Crystal; Space group; Case; Theory; Remark; Result; observed
NaAgCl2; P3m1; Cd substitutional on Na (CdNa) (site 2 of 3), 16.7% Cd doping; vdW-DF-C09; -; "calculated width of the largest electronic gap close to EF 0.364 eV; calculated energy separation between the highest filled and lowest empty states 0.000 eV"; -
rutile SnO2; P42/mnm; N substituting for O, under +3% of biaxial strain in the (001) plane, 12.5% N; HSE06@PBE; -; "calculated width of the largest electronic gap close to EF 2.704 eV; calculated energy separation between the highest filled and lowest empty states 2.704 eV; net magnetic moment of the simulation cell (spin only) 1 μB; largest local magnetic moment (spin contribution) 0.312 μB"; undoped SnO2 (rutile, P42/mnm): band gap 3.7 eV (0 K)
diamond cubic silicon; -; -; HSE06@PBE; doubtful: the step to a band edge, which was taken from another method's bands, may not hold here; "calculated width of the largest electronic gap close to EF 1.174 eV; calculated energy separation between the highest filled and lowest empty states 1.174 eV"; band gap 1.11 eV (diamond structure)
β-lithium phosphate; Pmn21; Mn substitutional on Li (MnLi) (site 1 of 2), 8.33% Mn doping; DFT-HSE06; doubtful; calculated width of the largest electronic gap close to EF 2.724 eV; undoped Li3PO4 (Pnma): optical gap 8.16 eV (single crystal, 293 K, optical absorption edge at K = 100 cm-1)